r2SCAN+D3(BJ)-ATM gives Ba (Im-3m) (-3% biaxial strain in the (001) plane) a volume of 61.5 Å^3/atom. As measured, unstrained Ba (Im-3m) has a volume of 62.50 Å³/atom (5 K, diffraction).
PET-OMat-S (machine-learned potential) gives RuGe (Pm-3m) a volume of 14.0 Å^3/atom.